Simulation summary

L12 Pt$_{3}$Ga (Pm-3m, cubic) was studied in PBE+rVV10L, where its enthalpy of formation equals -0.44 eV atom⁻¹. As measured, it has a formation enthalpy of -165 kJ/mol (powder, direct synthesis calorimetry at 1373 K).